{"compound": "In2Cu", "space_group": "P-3m1", "method": "SevenNet-0 (machine-learned potential)", "remark": "doubtful: it relaxed to a cell whose proportions differ from the given one's by over 8%", "volume per atom [Å3/atom]": 21}
{"compound": "rock-salt SrSe", "space_group": "Fm-3m", "system": "+1.5% uniaxial strain along [001]", "method": "GGA-PBE", "volume per atom [Å3/atom]": 32, "measured": "unstrained SrSe (Fm-3m): volume 30.23 Å³/atom (diffraction)"}